geikielite (magnesium titanium trioxide) / r2SCAN meta-GGA / theoretical smallest direct gap 4.041 eV; vs expt.: band gap 3.7 eV (geikielite)
tetragonal tungsten molybdenum oxide (WMoO₆) (P4mm) / DFT (PBE) / lattice constant a 5.331 Å / lattice constant c 4.066 Å / density 5.400 g/cm³ / mean distance to the nearest neighbour 1.821 Å / longest distance from W to its first shell of neighbours 1.913 Å
SnS, sheet / r2SCAN meta-GGA / electron affinity 3.11 eV
B3 aluminum monophosphide, +1.12% shear deformation between [110] and [001] / r2SCAN meta-GGA (remark: without LO-TO splitting) / highest zone-center phonon frequency 441 cm-1; vs expt.: unstrained AlP (zincblende, F-43m): zone-centre TO phonon 439.4 cm⁻¹ (single crystal)
InSbTe3, sheet, +3% biaxial strain in its plane / DFT (PBEsol) (remark: doubtful) / density of states within about 0.2 eV of the Fermi level 0.094 states/eV per atom
trigonal tin molybdenum selenide (SnMoSe₄) (P3m1), at 4 GPa / rev-vdW-DF2 / lattice constant a 3.565 Å / lattice constant c 11.70 Å / density 6.841 g/cm³ / mean distance to the nearest neighbour 2.619 Å
tetragonal tin silicide (SnSi₉) (I4̄m2), in the unit cell of GeSi₉ / PET-OMAD-S (machine-learned potential) / bulk modulus 100 GPa
rhombohedral calcium iron zirconium oxide (CaFe₂ZrO₆) (R3) / DFT (PBE) / net magnetic moment 0.00 μB/atom
B2 RuZr (Pm3̄m) / RPBE / volume 17.7 Å³/atom; vs expt.: volume 17.21 Å³/atom (diffraction)
PdPt3SiGe3 (Pm) / DFT (PBE) / density of states within about 0.2 eV of the Fermi level 0.270 states/eV per atom
trigonal niobium tungsten molybdenum sulfide (NbW₂MoS₈) (P3m1), under biaxial strain of +2% in the (0001) plane / PBE+D3(BJ) / strain normal to the (0001) plane -0.566 %
cubic cadmium tin oxide (CdSn₃O₄) (Pm3̄m) / DFT (PBEsol) (remark: without LO-TO splitting) / highest zone-center phonon frequency 178 cm-1
Zr4Co7Ge6 (Im-3m), +0.5% uniaxial strain along [001] / MACE-MPA-0 (machine-learned potential) / volume 14.6 Å³/atom
monoclinic MoWS₂Se₂ (Cm), uniaxially strained by +3.6% along [001], zero transverse strain / PBE+D3(BJ) / mean distance to the nearest neighbour 2.455 Å / shortest distance from W to its first shell of neighbours 2.412 Å / longest distance from W to its first shell of neighbours 2.555 Å
rhombohedral Ge₅SiC₂ (R3m) / AM05 / density of states within about 0.2 eV of the Fermi level 0.088 states/eV per atom
monoclinic ZnCd₃S₂Se₂ (Pm), under uniaxial strain of +1.5% in the [010] direction / DFT (PBE) / mean electron effective mass 0.09 m_e
monoclinic Co₂GeSi (P2₁), +1.5% shear deformation between [010] and [001] / DFT (PBEsol) / energy relative to the unstrained cell 0.875 meV/atom / shear stress 1.668 GPa
HfZrO4 (P-4m2), +0.8% uniaxial strain along [110] / DFT (PBEsol) / lowest optical phonon at the zone centre (negative if imaginary) 88.93 cm⁻¹ / mean electronic relative permittivity 5.369 / long-wavelength refractive index (mean over directions) 2.317
Ca2InTaO6 (I4/m) / DFT (PBEsol) (remark: doubtful) / mean electron effective mass 0.65 m_e
orthorhombic Pb₂ZrTiO₆ (lead zirconate titanate 50/50) (Pmm2) / PET-OMat-S (machine-learned potential) / volume 14.3 Å³/atom
tetragonal SrMgF₄ (strontium magnesium tetrafluoride) (P4/mmm) / DFT (PBEsol) / lowest optical phonon at the zone centre (negative if imaginary) 43.14 cm⁻¹
cubic cadmium cobalt oxide (CdCoO₃) (Pm3̄m) / DFT (PBEsol) / volume 10.2 Å³/atom
SnSiO4 (C2221), +2% biaxial strain in the (001) plane, other dimensions held / B3LYP / theoretical smallest direct gap 5.082 eV
KLaHf2S6 (P4/mmm) / r2SCAN meta-GGA / formation energy -1.88 eV/atom